- ZrRhAs (F-43m): DD-r2SCANH calculated widest gap in the density of states around EF 1.710 eV, calculated E_LUMO − E_HOMO 1.710 eV
- silver aluminium sulfide (AgAlS2) (Pna21), Se-on-S substitution (site 2 of 2), 1-in-16 replacement: B3PW91 calculated widest gap in the density of states around EF 3.539 eV, calculated E_LUMO − E_HOMO 3.539 eV; vs observed: undoped AgAlS2 (I-42d): band gap = 3.13 eV (single crystal, room-temperature gap)
- Ni5Cu6 (C2/m): HSE mean density of states in a window of roughly ±0.4 eV centred on EF 0.454 states/eV per atom
- Hf10PtSb5 (C2), neutral vacancy on the Hf sublattice (6-fold site), 32 atoms/cell: r²SCAN mean outward NN displacement Δr around the defect -0.157 angstrom, maximum displacement of a host atom from its unrelaxed position 0.208 angstrom
- magnesium nitride (Mg3N2) (Ia-3), Se-on-Mg substitution, 1-in-24 replacement: vdW-DF3-opt1 (remark: doubtful: it includes the strain energy of another functional's geometry) substitution energy 4.29 eV
- Pb7SnS8 (P4/mmm), neutral S-on-Pb antisite defect (site 4 of 4), relative to the pure elements, supercell of 32 atoms: MACE-MPA-0 (machine-learned potential) (remark: doubtful: the cell's symmetry or starting geometry may have kept it from a lower structure) formation energy E_f 3.56 eV
- C15 LaCo2: GGA-PBEsol mean density of states in a window of roughly ±0.4 eV centred on EF 1.488 states/eV per atom, highest phonon frequency at q = 0 for the cell used in the calculation 222.3 cm^-1, maximum atom-resolved spin moment 0.179 μB
- Cs2PoI6 (Fm-3m), (111) surface, 13.5 Å film: LAK electron affinity 3.88 eV
- RuIrO4 (Cmmm), F-on-O substitution (next to 2 Ir and 1 Ru), 1-in-16 replacement: HSE substitution energy -0.39 eV
- Y2PdGe2 (P4/mbm), neutral Pd-on-Ge antisite defect, relative to the pure elements, supercell of 30 atoms: SevenNet-0 (machine-learned potential) formation energy E_f 0.53 eV
- Ca2Pd4InSn, thin film exposing the (10-10) face, ≈8 Å thick, Ca → Mg substitution at the outermost Ca sites: GGA-PBEsol work function Φ 4.01 eV
- MgGa5 (C2/m): MACE-MPA-0 (machine-learned potential) volume per atom 18.8 Å³/atom
- Sn3Ge5Se3Te5 (Pm), Sb-on-Sn substitution (site 3 of 3), 1-in-6 replacement: r²SCAN unit-cell edge length a 8.991 angstrom, length of lattice vector b 4.185 angstrom, cell parameter along the c axis 12.25 angstrom, avg. dopant–NN distance (6 neighbors) 3.141 angstrom, per-atom volume change ΔV/V0 -1.427 %
- BaIr2RhGa4 (R-3m), Pt-on-Ir substitution, 1-in-8 replacement: vdW-DF-C09 mean density of states in a window of roughly ±0.4 eV centred on EF 0.418 states/eV per atom
- NaLi2CrO4 (I-42m), neutral vacancy on the Cr sublattice, 32 atoms/cell: r²SCAN mean outward NN displacement Δr around the defect 0.309 angstrom, maximum displacement of a host atom from its unrelaxed position 0.627 angstrom
- Be2CuGaSe4 (I-42m): GGA-PBEsol C33 113.5 GPa, C44 51.53 GPa, Poisson's ratio from the Hill-averaged bulk and shear moduli 0.280, longitudinal wave velocity of the polycrystalline aggregate 5.047 km/s, transverse wave speed cT in a polycrystalline solid 2.788 km/s, Debye temperature derived from elastic moduli 345.1 K
- SiGe8C (Cm): GGA-PBEsol mean density of states in a window of roughly ±0.4 eV centred on EF 0.095 states/eV per atom
- Ca3YZr2N6 (010) surface (C2/m), 10.0-Å-thick slab: HSE mean density of states in a window of roughly ±0.2 eV centred on EF 0.367 states/eV per atom
- CuAlSSe (010) surface (Cc), 7.6-Å-thick slab: HSE calculated band gap 2.90 eV
- Ti2Ta2C3 (001) surface (C2/m), 15.5-Å-thick slab: r²SCAN mean nearest-neighbour (NN) spacing 2.109 angstrom, film thickness t from the outermost nuclear positions 13.98 angstrom, minimum nearest-neighbour distance 2.048 angstrom
- VRu3Si2 (110) surface (P4/mmm), 6.2-Å-thick slab: HSE calculated band gap 0.00 eV
- ordered Ta0.25Nb0.75Al3 (P2/m), Ga-on-Al substitution (site 1 of 6), 1-in-24 replacement: HSE substitution energy 0.08 eV
- Fe3InSnPb (Amm2): PBEsol+DMFT max. long-lived d moment (PM state) 1.865 μB, largest instantaneous d-shell moment m_inst 2.353 μB, mass enhancement m*/m 5.029
- MgPd14In (P4/mmm), neutral In-on-Pd antisite defect (site 1 of 5), 32 atoms/cell: GGA-PBEsol mean density of states in a window of roughly ±0.4 eV centred on EF 1.062 states/eV per atom
- Rh2PtCuAl8 (C222), Pd-on-Cu substitution, 1-in-4 replacement: GGA-PBEsol substitution energy -1.16 eV
- ScZrZn2 (110) surface (P4/mmm), 11.5-Å-thick slab: SCAN+rVV10 (remark: doubtful: it includes the strain energy of another functional's geometry) surface energy 1.72 J/m²
- NiZnAs (F-43m), In-on-Zn substitution, 1-in-8 replacement: r2SCAN+rVV10 mean density of states in a window of roughly ±0.4 eV centred on EF 0.393 states/eV per atom
- Ga4AlAsSb4 (010) surface (Cm), 8.5-Å-thick slab: PET-OMat-S+D3(BJ) (machine-learned potential) surface energy 0.69 J/m²
- CoPtNi4 (Cmmm): HSE (remark: doubtful: the cell isn't fully relaxed) calculated band gap 0.00 eV
- Cu8Al3 (100) surface (C2/m), 4.0-Å-thick slab: EAM (force field) surface energy 1.60 J/m²
- LaOH (11-20) surface (R-3m), 8.0-Å-thick slab: HISS electron affinity 0.98 eV
- diplatinum silicide (Pt2Si) (P31m), Ni-on-Pt substitution (11-fold site), 1-in-18 replacement: GGA-PBEsol substitution energy 0.24 eV